BaFe4O7 (P63/m): theory against experiment

Volume. Measurements give 13.27 Å³/atom (diffraction). Calculations give 13.12 Å³/atom with DFT-r2SCAN and 13.31 Å³/atom with r2SCAN+U.